| Crystal | Symmetry | System | Theory | Volume [Å³/atom] | experimental value |
|---|---|---|---|---|---|
| molybdenum mononitride | P63/mmc, #194 | - | DFT (PBEsol) | 9.8 | MoN (P63mc): volume = 10.01 Å³/atom (diffraction) |
| CdI2-type silicon disulfide | - | +1.5% biaxial strain in the (0001) plane | HSE06+D3 | 18.7 | unstrained SiS2 (I-42d): volume = 21.34 Å³/atom (diffraction) |
| L21 Fe2GaV | - | -2.25% biaxial strain in the (001) plane | DFT (PBEsol) | 11.0 | - |
| Cu2CdSnSTe3 | Cm, #8 | - | r2SCAN meta-GGA | 27.8 | - |